DFT results

monoclinic Au2P3 [C2/m, #12], +4.5% uniaxial deformation along [001] by DFT (r2SCAN) => longest P–neighbour distance in the first coordination sphere 2.357 Å, average lateral strain -1.444 %
orthorhombic Rb2MnO2 [Pbcn, #60] by PBE+U => lattice constant a 10.99 Å, lattice parameter b 6.529 Å, c lattice constant 5.760 Å
rhombohedral Mn2TiSnO6 [R3, #146], in the Mn2ZrSnO6 lattice by PBE+U => net magnetization 0.00 μB per atom
tetragonal Cu [I4/mmm, #139] by DFT (r2SCAN) => average DOS within approximately ±0.2 eV of the Fermi level 0.279 states/eV per atom, mean magnitude of the group velocity on the Fermi surface 11.72 10⁵ m/s
rock-salt LiBr [Fm-3m, #225] by DFT-PBE (remark: without LO-TO splitting) => highest Γ-point phonon frequency 142 cm^-1 [experiment: LiBr (Fm-3m): highest zone-centre phonon 170 cm⁻¹ (film, far-infrared transmission)]
orthorhombic Gd3CeO4 [Amm2, #38], P = 15 GPa by HSEsol => calculated E_gap 0.00 eV
cubic BAs, +2.25% shear, axes [110] and [001] by DFT-PBEsol => static εr 10.0
rhombohedral Cu3TaTe3Se [R3m, #160], ε_biax = +2.4% in the (10-10) plane by r²SCAN0 => calculated E_gap 2.50 eV